First-principles data

compound	space group	case	functional	remark	calculated bandgap energy [eV]	observed
BaMgZn2Ga2	P-3m1	(11-20) surface, 4.4 Å film	rev-vdW-DF2	-	0.00	-
RaI4	P-1, No. 2	-	HSE06	-	2.30	-
Mg2Co3Ga	-	(10-10) film, about 8 Å thick (on the ordered crystal's own axes), with Ru for the outermost Co	HSE06	-	0.00	-
Ag2TlAsS4(100) surface	I222, No. 23	film thickness 10.0 Å	HISS	doubtful: the cells may differ in a second way, such as a distortion that only some of them made, so their differences needn't come from the stated change	2.42	-
SrGa2Te4	Cccm, No. 66	-	AM05	-	0.50	SrGa2Te4 (I4/mcm): band gap = 0.93 eV (powder, 295 K, diffuse reflectance)
Ba2Ag	I4/mmm	-	PBEsol	-	0.00	-
Nb2WCN2(11-20) surface	P-6m2, No. 187	film thickness 4.4 Å	HSE06	-	0.00	-
Sc6Pb2S	P-3m1, No. 164	-	HSE06	-	0.00	-
YMnPdSi2	I-4m2	(100) surface, 4.0 Å film	HSE06	-	0.00	-
Sn2Ge3C	Cm, No. 8	-	PBEsol	-	0.00	-
PdCrO4(100) surface	I41md, No. 109	film thickness 9.5 Å	HSE06	doubtful	0.91	-
Mn3Cr5Co	Imm2, No. 44	-	PBEsol+DMFT	-	0.00	-
V3Cr4(11-20) surface	R3m, No. 160	film thickness 8.1 Å	HISS	-	0.00	-
ScCu4P2	R-3m	(11-20) surface, 3.9 Å film	HSE06	-	0.00	-
SrCuZnGe2	-	thin (100)-oriented layer, ~9 Å thick, indexed on the ordered crystal's axes	HSE06	-	0.00	-
LiCu3ZrSe4	P-43m, No. 215	-	SCAN0	-	3.62	-
LaAg2Al2	P4/nmm, No. 129	-	HSEsol	-	0.00	-
Pt3Ge2Si2	C2/m	(001) surface, 10.0 Å film	r2SCAN+SOC	-	0.00	-
GaAlAsSb(11-20) surface	R3m, No. 160	film thickness 8.4 Å	HSE03	-	1.28	-
MnCoAlB2(010) surface	Amm2, No. 38	film thickness 10.1 Å	HSEsol	-	0.00	-
GeSiC	I41md, No. 109	-	rev-vdW-DF2	-	0.00	-
YRhSb(110) surface	F-43m, No. 216	film thickness 9.1 Å	AM05	-	0.00	-
UBi2O6	P-3m1, No. 164	-	HSE06	-	3.26	-
ThN	-	(001) film, about 13 Å thick, with Ti for the outermost Th	HSE06	-	0.00	-
Sc2Pd2Ag(100) surface	P4/mbm, No. 127	film thickness 7.3 Å	HSE06	-	0.00	-
Mg2CdHgTe4	P3m1, No. 156	-	r²SCAN	-	0.96	-
Be2CdSe3	Fdd2	(010) surface, 5.8 Å film	HSEsol	-	3.08	-
Hf3In4(110) surface	P4/mbm, No. 127	film thickness 14.3 Å	PBEsol	-	0.00	-
Ga4SiGeSe2	I-4, No. 82	-	HSE06	-	1.47	-
GaSn2Bi	I-42d	-	WC	-	0.00	-
Mg2Sc2Pd	I4/mmm, No. 139	-	r2SCAN-L	-	0.00	-
iridium (Ir)	P63/mmc, No. 194	(0001) slab, film thickness 4.4 Å	r²SCAN	-	0.00	bulk Ir (Fm-3m): band gap = 0 eV (a metal, no gap)